SnMg$_{3}$Ag$_{2}$Zr$_{2}$ in Fmmm by r²SCAN => volume 20 Å³/atom
ZnSnSe$_{2}$ in P3m1 by vdW-DF2 => volume 32 Å³/atom
MoLi$_{2}$Na$_{2}$O$_{4}$ in C2/m by GGA-PBEsol => volume 11 Å³/atom
Sn$_{2}$Co$_{3}$ in P4/mmm by GGA-PBEsol => volume 14 Å³/atom
Li2RaGeSe4 in I-42m by HSE => volume 27 Å³/atom
ZnCdMgSe$_{2}$S in P1, P1-type order, 56% pairs of dissimilar atoms by GGA-PBEsol => volume 24 Å³/atom
Pb2Be2S3Se in R3m by GGA-PBEsol => volume 23 Å³/atom
SeO$_{2}$Cl$_{2}$ in Fdd2, 4 GPa by rev-vdW-DF2 => volume 19 Å³/atom
C$_{8}$H$_{8}$Br$_{4}$ in P2$_{1}$/c, 2 GPa by rVV10 => volume 12 Å³/atom; vs measured: C8H8Br4 (P21/c) at ambient pressure: volume = 13.40 Å³/atom (173 K, diffraction)
ZrOsCoGa in F-43m by optPBE-vdW => volume 15 Å³/atom
InNiMg$_{5}$ in P4/mmm by PET-OMat-S (machine-learned potential) => volume 21 Å³/atom
AgK$_{2}$Br$_{7}$ in I4/mmm by LAK => volume 36 Å³/atom